Calculated properties

HSE06 predicts that the (110) face of Sc-Co-Pd compound Sc3Co2Pd [#123] (8.9 Å film) (remark: doubtful) has a work function of 3.9 eV.

OFR2 gives the (110) surface of Nb3Ni2 [I4/mmm] (4.5 Å film) (remark: doubtful: it includes the strain energy of another functional's geometry) a surface energy of 2.2 J/m2.

vdW-DF-cx predicts that CdZnSSe [#6] has a calculated smallest direct gap of 1.062 eV. Measurements on Cd0.5Zn0.5S0.5Se0.5 (wurtzite, P63mc) find a band gap of 2.43 eV (film, 300 K, optical transmission).

HSE06 gives a neutral O-site vacancy (next to 1 As) in Y2MnAsO8 [#119] (36-atom cell) a calculated widest gap near the Fermi level of 2.652 eV, a calculated gap between filled and empty levels of 2.652 eV, a net spin moment of the cell of 6 μB and a largest spin moment on one atom of 1.619 μB.

HSE12s gives the Ba-La-Ag compound Ba2LaAg6 [#191] a calculated band gap of 0.0 eV.

PBEsol+DMFT gives Mn substituting for Zr in ZrTe [P-6m2] (1 in 18) a largest lasting moment of a d shell in the paramagnet of 3.792 μB and a largest instantaneous moment of a d shell of 3.880 μB.

MVS predicts that the neutral Sn self-interstitial in palladium tin sulfide (Pd3Sn2S2) [#199] (28-atom cell) has a density of states within about 0.4 eV of the Fermi level of 0.344 states/eV per atom.

r2SCAN gives the (001) face of barium selenide (Ba2Se3) [#2] (6.5 Å film) a mean distance to the nearest neighbour of 2.927 Å, a distance between the film's outermost nuclei of 3.552 Å and a shortest distance between two atoms of 2.737 Å.

r²SCAN-L predicts that the Gd-Ga compound GdGa2 [#191] has a calculated band gap of 0.0 eV.

vdW-DF-cx predicts that CsRbH2Br4 [#97] has a shear modulus (Hill average) of 4.79 GPa, a Young's modulus (Hill average) of 12.75 GPa, an elastic constant C11 of 20.10 GPa, an elastic constant C12 of 11.92 GPa, an elastic constant C13 of 8.33 GPa and an elastic constant C33 of 16.80 GPa.

PBEsol+DMFT gives hcp Ni [P63/mmc] a largest lasting moment of a d shell in the paramagnet of 0.326 μB and a largest instantaneous moment of a d shell of 1.040 μB.

N12-SX predicts that skutterudite RhAs3 has a calculated widest gap near the Fermi level of 0.306 eV and a calculated gap between filled and empty levels of 0.306 eV.

OFR2 predicts that an As substitutional on Se (4-fold site) in CuBSe2 [#12] (1 in 16) (remark: doubtful: it includes the strain energy of another functional's geometry) has a substitution energy of 1.1 eV.

AM05 predicts that a neutral Pd-site vacancy in Ca-Pt-Pd-Al compound Ca2Pt3PdAl4 [#115] (40-atom cell, from the pure elements) (remark: doubtful: it includes the strain energy of another functional's geometry) has a defect formation energy of 1.3 eV.

HSE06 gives neutral antisite Mg on the Gd sublattice in Mg-Gd compound Mg3Gd [#225] (32-atom cell, Mg-rich) (remark: not the ground state; doubtful: it includes the strain energy of another functional's geometry) a defect formation energy of 0.1 eV.

r2SCAN predicts that a Se substitutional on Te (3-fold site) in tin telluride (Sn2Te3) [#166] (1 in 21) (remark: doubtful: it includes the strain energy of another functional's geometry) has a substitution energy of -0.2 eV.

HISS gives a neutral Mo-site vacancy in titanium molybdenum silicide (Ti3MoSi4) [#36] (32-atom cell) a density of states within about 0.4 eV of the Fermi level of 0.335 states/eV per atom.

r²SCAN-L predicts that an Ag substitutional on Au in Pd-Ni-Au compound Pd2NiAu [#123] (12.5% Ag) has a density of states within about 0.4 eV of the Fermi level of 0.900 states/eV per atom, a spin polarisation near the Fermi level of -56.74 %, a net spin moment of the cell of 10.73 μB and a largest spin moment on one atom of 0.936 μB.

PBEsol predicts that the (010) face of B19′ TiPd (6.8 Å film) has a work function of 4.3 eV.

AM05 predicts that the Ba-Sr-Ca-Sn compound BaSr3Ca4Sn4 [#6] (remark: doubtful: it includes the strain energy of another functional's geometry) has an energy of mixing from BaCaSn and SrCaSn in the Pnma structure of 2.158 meV/atom.

r2SCAN gives Ni substituting for Ge (site 1 of 2) in Y8Ge5Te [I-4] (1 in 10) a lattice constant a of 8.879 Å, a lattice constant c of 8.905 Å, a mean distance from the doped site to its 8 nearest neighbours of 2.980 Å and a change in volume per atom of -0.397 %.

PBEsol gives the Zn-Cu-Ag compound ZnCu2Ag12 [#71] a volume of 16 Å³/atom.

rev-vdW-DF2 predicts that neutral antisite C on the N sublattice (site 2 of 3) in Hf2Zr4CN5 [#47] (48-atom cell, from the pure elements) (remark: doubtful: it includes the strain energy of another functional's geometry) has a defect formation energy of 1.8 eV.

LDA gives the Y-Pt-Bi compound Y2Pt2Bi [#127] (remark: doubtful) a density of states within about 0.2 eV of the Fermi level of 0.420 states/eV per atom.

r²SCAN+D3(BJ) gives a 2D form of Hf2TaS3Te3 [#8] (1 layer) a density of states within about 0.2 eV of the Fermi level of 0.420 states/eV per atom.

PBEsol+DMFT predicts that In substituting for Cu in Ag2CuAlSe4 [I-4] (1 in 4) has a largest lasting moment of a d shell in the paramagnet of 0.026 μB and a largest instantaneous moment of a d shell of 0.404 μB.

PET-OMat-S (machine-learned potential) predicts that the (11-20) face of vanadium iron aluminum silicide (VFe4AlSi2) [#166] (7.8 Å film) has a surface energy of 2.3 J/m2.

HSEsol predicts that neutral antisite Zn on the Sn sublattice in Mg-Zn-Sn compound Mg3Zn2Sn [#123] (54-atom cell) has a density of states within about 0.4 eV of the Fermi level of 0.306 states/eV per atom.

r²SCAN+D3(BJ) gives neutral antisite Zn on the Hf sublattice in magnesium zinc hafnium oxide (MgZnHfO4) [#74] (28-atom cell, from the pure elements) a defect formation energy of 9.9 eV.

HSE06 gives the (100) face of Mo-Al compound MoAl4 [#87] (9.8 Å film) a work function of 4.7 eV.

r²SCAN+rVV10 gives a Rb substitutional on Ba (site 1 of 2) in barium tungsten oxide (Ba2WO5) [#62] (1 in 8) a net spin moment of the cell of 1 μB and a largest spin moment on one atom of 0.241 μB.

HSE06 gives a neutral vanadium-site vacancy in a sheet of VPO5 (28-atom cell) (remark: doubtful) an ionization energy of 8.9 eV.